Calculated properties

compound & symmetry & system & theory & calculated band gap E$_g$ [eV] & expt. \\
\hline
Rb$_2$ScAgBr$_6$ & Fm-3m, cubic & +4.5% (111) biaxial strain & DFT-PBE & 2.68 & - \\
MgSn$_5$O$_6$ & Cm, monoclinic & - & HSE06@PBE & 1.74 & - \\
AlGaN2 & R-3m & on the lattice of ScGaN2 & B3LYP & 2.62 & - \\
MoZrN$_2$ & P-6m2, hexagonal & in the unit cell of HfZrN$_2$ & WC & 0.00 & - \\
InAlN$_2$ & Cm, monoclinic & +1.2% uniaxial deformation along [010] & DFT-PBE & 1.10 & Al0.5In0.5N (alloy, wurtzite, P63mc): optical gap = 2.56 eV (film, sputtered on sapphire, degenerate n-type 10^20-10^21 cm-3, Burstein-Moss shifted) \\
SnCSi$_2$O$_8$ & P3m1, trigonal & at a pressure of 3 GPa & HSE06@PBE & 4.92 & - \\
α-argentic fluoride & - & -2% uniaxial deformation along [100] & rev-vdW-DF2 & 0.00 & unstrained AgF2 (alpha-AgF2, Pbca): band gap = 2.2 eV (ceramic, spectroscopic ellipsometry) \\
β-tridymite silicon(IV) oxide & - & -1.6% (10-10) biaxial strain & HSE06@PBE & 7.19 & unstrained SiO2 (amorphous): band gap = 8.9 eV (approximate) \\
SnO$_2$ (tin(IV) oxide) & P4$_2$/mnm, tetragonal & in the unit cell of WO$_2$ & HSEsol & 3.42 & unstrained SnO2 (P42/mnm): band gap = 3.6 eV (300 K, optical) \\
CdHgS$_2$ & P3m1, trigonal & - & DFT-r2SCAN & 0.63 & - \\
TiVO$_4$ & Cmmm, orthorhombic & +0.8% (100) biaxial strain & DFT-PBEsol & 0.00 & - \\
In7GaP6As2 & Pm & - & HSE06@PBE & 1.30 & - \\
AlNbO4 & P21 & - & DFT-HSE06 & 3.99 & - \\
Ga3As2N & - & sheet, on the lattice of Ga3P2N & HSE03 & 1.72 & - \\
Ti4CoNiCu2 & P4mm & +3.6% biaxial strain in the (110) plane & DFT (LDA) & 0.00 & - \\
Pd3Bi2CuSn2 & Pmm2 & - & LDA (VWN) & 0.00 & - \\
HfZr3O8 & Amm2 & - & PBE0@PBE & 6.87 & - \\
2H-barium cobaltate & - & - & PBE+U & 0.00 & - \\
Cs$_2$SeBr$_6$ (cesium hexabromoselenate(IV)) & Fm-3m, cubic & +0.5% (001) biaxial strain & WC & 1.74 & - \\
SbBN$_2$ & R3m, rhombohedral & in the unit cell of AlBN$_2$ & HSEsol+SOC & 0.00 & - \\
MnFeAs & P-62m & - & SCAN & 0.00 & - \\
AgCu$_2$Sn & Pmm2, orthorhombic & - & DFT-PBE & 0.00 & - \\
SnGeO$_4$ & P-3m1, trigonal & - & DFT-HSE06 & 3.67 & - \\
Tl3SbS3 & R3m & - & HSE06@PBE & 1.75 & band gap = 1.48 eV (direct) \\